Simulation summary

zinc-blende CdS (space group F-43m), -0.75% uniaxial strain along [111]; RPBE; computed band gap: 1.10 eV; vs observed: unstrained CdS (sphalerite, F-43m): band gap 2.42 eV (298 K)
gallium(III) antimonide, +4.5% biaxial strain in (001), no Poisson relaxation; MACE-MPA-0 (machine-learned potential); energy relative to the unstrained cell: 37.27 meV/atom; mean in-plane stress, positive in tension: 4.052 GPa
intermetallic TaVW2 (space group #47); SevenNet-0 (machine-learned potential); volume: 16.0 Å³/atom
tantalum niobium carbide (Ta6NbC7) (space group #166), +2% biaxial strain in (0001), no Poisson relaxation; DFT (PBEsol); mean distance to the nearest neighbour: 2.248 Å; shortest distance from Ta to its first shell of neighbours: 2.240 Å; longest distance from Ta to its first shell of neighbours: 2.255 Å
Co3Ag (space group Pmmm), -3% biaxial strain in the (001) plane; r2SCAN meta-GGA; computed band gap: 0.00 eV
intermetallic NiPtAg2Cu4 (space group #123); r2SCAN meta-GGA; density of states within about 0.4 eV of the Fermi level: 0.382 states/eV per atom
cadmium mercury zinc telluride (CdHgZn2Te4) (space group #8), +3% [010] uniaxial strain, lateral dimensions fixed; DFT (PBE) (remark: doubtful: the gap is so narrow that the bands may be inverted); mean electron effective mass: 0.03 m_e
HfO8SiTi2 (space group #47); DFT (PBEsol); mean electron effective mass: 0.89 m_e
cubic cesium hexabromostannate(IV); DFT (PBE); bulk modulus: 10 GPa; vs observed: bulk modulus 11 GPa (powder, synchrotron X-ray diffraction to 20 GPa)
MgZnO2 (space group R3m); PBE+D3(BJ); volume: 12.1 Å³/atom
In5Ga3P3Sb5 (space group Pm), +2.4% biaxial strain in the (100) plane, other dimensions held; r2SCAN meta-GGA; energy relative to the unstrained cell: 11.91 meV/atom; mean in-plane stress, positive in tension: 2.658 GPa
sodium lithium bismuth sulfide (NaLi2Bi3S6) (space group #12), +3% biaxial strain in (010), no Poisson relaxation; PBE+D4; mean electron effective mass: 0.25 m_e
AgLiP2S6 (space group #5), -0.5% isotropic strain within the (010) plane; DFT (PBEsol); volume: 20.1 Å³/atom
BaCNa4S (space group #187), fixed Na4SrCS cell; PW91; density of states within about 0.2 eV of the Fermi level: 0.436 states/eV per atom
GeO4Sn (space group #14), -0.5% isotropic strain within the (001) plane; HSE06@PBE; computed band gap: 2.91 eV
intermetallic Os2CdZn4Ga (space group #166); RPBE; computed band gap: 0.00 eV
SnSi4C (space group Cm), -2.25% biaxial strain in the (010) plane, other dimensions held; DFT (PBE) (remark: doubtful); density of states within about 0.4 eV of the Fermi level: 0.106 states/eV per atom
PZT 60/40 (space group #8); PET-OMAD-S (machine-learned potential); volume: 13.6 Å³/atom
tantalum lead selenide (TaPbSe2) (space group #187); r2SCAN meta-GGA (remark: without LO-TO splitting); highest zone-center phonon frequency: 276 cm-1
layered lithium chromite (space group #166); DFT (PBEsol) (remark: not the ground state; without LO-TO splitting); highest zone-center phonon frequency: 566 cm-1; vs observed: highest zone-centre phonon 589 cm⁻¹ (powder, Raman scattering at ambient conditions)
Sr2PdZnSi6 (space group Cm); DFT (PBE); lattice constant a: 10.85 Å; lattice constant b: 4.406 Å; lattice constant c: 8.716 Å; density: 4.478 g/cm³; mean distance to the nearest neighbour: 2.630 Å; β of the conventional cell: 113.4 °
GeMg2O6Si (space group #9), sheared by +4.5% between the [100] and [010] axes; HSEsol; computed smallest direct gap: 5.525 eV
intermetallic NiMo (space group #123); PET-OMat-S (machine-learned potential); volume: 13.1 Å³/atom
titanium(III) nitride; LAK; volume: 9.8 Å³/atom; vs observed: volume 9.51 Å³/atom (diffraction)
hafnium titanium nitride (HfTi6N7) (space group #139), -1% isotropic strain within the (001) plane; GFN1-xTB (tight binding); volume: 9.2 Å³/atom
KLaO6SnTi (space group #216); DFT (PBEsol) (remark: doubtful); mean distance from the Sn site to its 6 nearest neighbours: 2.033 Å
Sn3SiGe4 (space group Cm), +1% biaxial strain in the (001) plane, other dimensions held; DFT (PBEsol); energy relative to the unstrained cell: 2.079 meV/atom; mean in-plane stress, positive in tension: 1.242 GPa
Mo4SSe6Te (space group #6), +4.5% [010] uniaxial strain, lateral dimensions fixed; HSE06@PBE; computed band gap: 1.03 eV
intermetallic MnPtGa (space group #216); DFT (PBEsol) (remark: not the ground state); formation energy: -0.20 eV/atom
CoBr2, sheet; r2SCAN+rVV10 (remark: not the ground state; doubtful; without LO-TO splitting); highest zone-center phonon frequency: 214 cm-1
barium silver antimonide (Ba2AgSb) (space group #225); DFT (PBE); volume: 36.7 Å³/atom
intermetallic PtAg5 (space group #164); DFT (PBEsol); density: 12.54 g/cm³; mean distance to the nearest neighbour: 2.822 Å; lattice constant a: 2.822 Å; lattice constant c: 14.10 Å; mean distance from the Ag site to its 12 nearest neighbours: 2.843 Å